Calculated properties

kesterite Cu2ZnGeS4 (I-4) by HSE06 → computed band gap 1.92 eV; vs experiment: band gap 2.25 eV (single crystal, spectroscopic ellipsometry at room temperature)
Hf6ZrTiN2 (P4/mmm) by PBEsol+DMFT → largest lasting moment of a d shell in the paramagnet 0.380 μB, largest instantaneous moment of a d shell 1.656 μB, mass enhancement of the quasiparticles 1.100
Na2CaBr4 (I4/mmm) by DD-PBE0 → computed band gap 5.82 eV
karelianite (V2O3) by r²SCAN → energy of formation -2.68 eV/atom; vs experiment: formation enthalpy -1219.6 kJ/mol, or -2.5281 eV/atom (rhombohedral, 298 K)
Ba2AlNbO6 (Fm-3m) by HSE06 (remark: doubtful) → mean electron mass 0.96 m_e
MnGe2SeTe2 (I4/mmm) by GGA-PBEsol (remark: not the ground state; without LO-TO splitting) → top optical phonon 176 cm-1
NiZnCl6 (R-3), on the lattice of NiCuCl6 by r²SCAN → computed smallest direct gap 0.653 eV
C4H4GaI3N2 (P-1), -3.6% biaxial strain in the (010) plane by r2SCAN+D4 (remark: doubtful) → mean electron mass 4.00 m_e
CoPt6Fe5 (Cmmm) by PBEsol+DMFT → largest lasting moment of a d shell in the paramagnet 2.626 μB, largest instantaneous moment of a d shell 2.843 μB
Cs2PtTeO6 (P-3m1) by PET-OMAD-S (machine-learned potential) → lowest optical phonon at the zone centre (negative if imaginary) 32.65 cm⁻¹
IrRe3 (Pm-3m) by PET-OMat-S (machine-learned potential) → longitudinal speed of sound in a polycrystal 5.240 km/s, transverse speed of sound in a polycrystal 2.860 km/s, elastic Debye temperature 386.3 K
KBaAs (F-43m) by GGA-PBEsol (remark: doubtful) → hole mass (harmonic mean over directions) 1.142 m_e